Simulation summary

crystal	symmetry	system	functional	remark	result	measured
monoclinic SnTi2ZrTe8	No. 10	neutral point defect Te(Ti), 24-site supercell	PBE+D3(BJ)	-	average outward displacement of the defect's nearest neighbors 0.204 Å; largest atomic shift in the host crystal 0.241 Å	-
orthorhombic GeSiO4(0 1 0) slab	No. 65	9.2 Å thin film	HSE06@PBE	-	calculated bandgap 3.89 eV	-
SnS2	Fd-3m	neutral S vacancy, 24-atom cell	HSE06@PBE	-	calculated largest eigenvalue gap in the neighborhood of the Fermi level 1.164 eV; calculated energy of the lowest unoccupied state relative to the highest occupied state 1.164 eV	undoped SnS2 (P-3m1): band gap = 2.31 eV
FeNi2	I4/mmm	(100) surface, 5.0 Å film	r²SCAN	-	net magnetic moment μ 1.50 μB/atom	-
rhombohedral Ti8C5	No. 166	point defect B(C) (site 2 of 3), 1 in every 10 substituted	GGA-PBE	-	D(E) averaged from about 0.4 eV below to about 0.4 eV above E_F 0.546 states/eV per atom	-
tetragonal AlScN2(1 1 0) slab	No. 123	4.3 Å thin film	r²SCAN	-	electron affinity (EA) 2.13 eV	-
Zr3ClF5	-	sheet	GGA-PBEsol	doubtful	ionization potential 4.19 eV	-
RuCuAl4	R-3m	(11-20) surface, 6.2 Å film	GGA-PBE	-	D(E) averaged from about 0.2 eV below to about 0.2 eV above E_F 0.652 states/eV per atom	-
tetragonal Al3In2As5(1 0 0) slab	No. 119	8.3 Å thin film	GGA-PBE	-	electron affinity (EA) 3.96 eV	-
In2SeS	R3m	sheet, 2 layers	PBE+D3(BJ)	-	cleavage energy E_cl 0.30 J/m^2	-
cubic InScCs2F6	No. 225	-	SevenNet-0 (machine-learned potential)	-	aggregate compressional wave velocity V_P 3.468 km/s; shear sound speed (polycrystalline) 1.650 km/s; Debye characteristic temperature from elastic data 200.3 K	-
rhombohedral cesium monoxide	No. 166	-	GGA-PBE	-	lattice parameter along the a axis 4.264 Å; cell length c 22.44 Å; density 3.974 g/cm^3; average nearest-neighbor distance ⟨d_NN⟩ 2.893 Å; closest atom–atom distance 2.893 Å	a = 4.256, c = 18.99 Å (X-ray powder diffraction), density = 4.65 g/cm³ (hexagonal, 298 K)
α-quartz silicon(IV) oxide(0001) slab	No. 154	5.5 Å thin film	PW91	-	electron affinity (EA) 4.72 eV	SiO2 (amorphous): electron affinity = 0.9 eV (298 K)
rhombohedral Co8GeSi7	No. 146	point defect Au(Co) (site 4 of 4), 1 in every 16 substituted	GGA-PBEsol	-	lattice parameter along the a axis 6.273 Å; cell length c 15.52 Å; mean dopant-site bond length (CN = 13) 2.624 Å; relative change in volume per atom 2.774 %	-
monoclinic W2GaCuO8	No. 3	neutral point defect V(W) (6-fold site), 24-atom supercell, elemental reference states	GGA-PBEsol	doubtful	E_f 11.76 eV	-
tetragonal aluminium antimonide	No. 119	-	r²SCANh+D4	-	calculated bandgap 1.93 eV	AlSb (phase not stated): band gap = 1.6 eV (indirect, conduction minimum near X)
Ca6MnN5	P63/mcm	neutral N interstitial, 24-atom cell	GGA-PBEsol	-	largest atomic shift in the host crystal 0.337 Å	-
ZnTi4As4Se	I4/mmm	(001) surface, 5.1 Å film	SevenNet-l3i5 (machine-learned potential)	-	surface energy σ 0.39 J/m^2	-
fluorite-type strontium difluoride(1 1 0) slab	-	12.0 Å thin film	PET-MAD-S 1.6 (machine-learned potential)	-	surface energy σ 0.66 J/m^2	SrF2 (fluorite, Fm-3m): surface energy = 0.356 J/m² (controlled cleavage)
Al3GaAs4	Pm-3m	-	GFN1-xTB (tight binding)	-	Debye characteristic temperature from elastic data 306.1 K	-
monoclinic MoW2Ge3Si3(0 1 0) slab	No. 8	4.6 Å thin film	GGA-PBEsol	-	work function 4.52 eV	-
wurtzite cadmium(II) telluride(10-10) slab	No. 186	15.8 Å thin film	HSE06@PBE	-	ionization potential 5.66 eV	CdTe (F-43m): ionisation energy = 5.7 eV
monoclinic Mo3Ti2(1 0 0) slab	No. 12	12.7 Å thin film	GGA-PBEsol	-	surface energy σ 2.52 J/m^2	-
trigonal GaInAs2	No. 156	neutral point defect Ga(In), 36-site supercell	HSE	-	calculated largest eigenvalue gap in the neighborhood of the Fermi level 0.567 eV; calculated energy of the lowest unoccupied state relative to the highest occupied state 0.567 eV	Ga0.5In0.5As (alloy): band gap = 0.8 eV (polycrystal, 100 K, direct, n = 5e16 to 2.5e18 cm-3, photoconductivity)
InGaS2	R3m	sheet, 4 layers	LDA	-	calculated bandgap 0.77 eV	-
trigonal ZnMgTe2	No. 156	-	PET-MAD-S 1.6 (machine-learned potential)	-	average volume per atom 31.1 Å3/atom	-
Al2PAs	P3m1	(11-20) surface, 7.9 Å film	GGA-PBE	-	average nearest-neighbor distance ⟨d_NN⟩ 2.371 Å; slab thickness between the outermost nuclei 6.571 Å; closest atom–atom distance 2.318 Å	-
chalcopyrite GaInP2(1 1 0) slab	-	4.0 Å thin film	SevenNet-l3i5 (machine-learned potential)	-	surface energy σ 0.53 J/m^2	-
tetragonal AlTh2(1 0 1) slab	No. 140	11.2 Å thin film	GGA-PBEsol	-	work function 3.31 eV	-
AlGaAs2	Cm	(010) surface, 7.9 Å film	PET-MAD-S 1.6+D3(BJ) (machine-learned potential)	-	surface energy σ 0.84 J/m^2	-
rhombohedral GaScN2(11-20) slab	No. 166	7.8 Å thin film	GGA-PBEsol	-	surface energy σ 2.39 J/m^2	-
rhombohedral BiNi2Y2Sb(11-20) slab	No. 160	6.8 Å thin film	PET-OMat-S (machine-learned potential)	-	surface energy σ 1.13 J/m^2	-